Within LAK, Rb4Al4Si19 (R3c) is found to have a volumetric mass density of 2.75 g/cc and an energy relative to the most stable decomposition products of -11 meV atom⁻¹.
Mg6Bi3As (Ia-3) was studied in HSE06 with spin-orbit coupling, where its theoretical energy band gap equals 0.51 eV.
BaCaAu2As2 (Pnnm) was studied in r²SCAN+rVV10, where its compression modulus equals 64 GPa.
BiGa<sub>2</sub>O<sub>5</sub> (P2<sub>1</sub>/c, No. 14) was studied in r²SCAN+rVV10, where its formation energy per atom equals -1.72 eV per atom.
Within r2SCAN, LaCu2O4 (C2/c) (remark: the magnetic order is undecided) is found to have a total magnetic moment per atom of 0.00 μB per atom.
In the lab, LiMnO2 (Pmmn) shows a volume of 9.24 Å³/atom (diffraction). LiMnO<sub>2</sub> (I4<sub>1</sub>/a, No. 88) was studied in r²SCAN+U, where its volume equals 9.0 Å³/atom.
Within r2SCAN, LaGa3O3 (P21) is found to have a formation energy per atom of -2.05 eV per atom.
Within r²SCAN+rVV10, Ag<sub>2</sub>Se<sub>3</sub> (R-3m, No. 166) (spin-paired calculation) is found to have a volume of 22.5 Å³/atom.
Al<sub>2</sub>As<sub>4</sub>Sr<sub>3</sub> (C2/c, No. 15) was studied in r2SCAN, where its formation energy per atom equals -1.17 eV per atom.
Within r²SCAN+U+rVV10, O<sub>2</sub>PbTi (P2/c, No. 13) is found to have a volumetric mass density of 7.70 g/cc, an energy relative to the most stable decomposition products of 49 meV atom⁻¹ and a total density of states (TDOS) at E<sub>F</sub> of 0.15 per eV per atom.
Within r²SCAN+rVV10, AlCO4 (Pm) is found to have a theoretical energy band gap of 3.09 eV.
GeMnTi<sub>6</sub> (R3m, No. 160) was studied in r2SCAN, where its maximum on-site magnetic moment equals 1.84 μ_B, its μ<sub>0M</sub> equals 0.00 T, its magnitude of the spin polarization at the Fermi level equals 0.00 % and its magnetic energy difference ΔE = E<sub>other</sub> − E<sub>FM</sub> (lowest-energy other order) equals -29 meV per magnetic atom.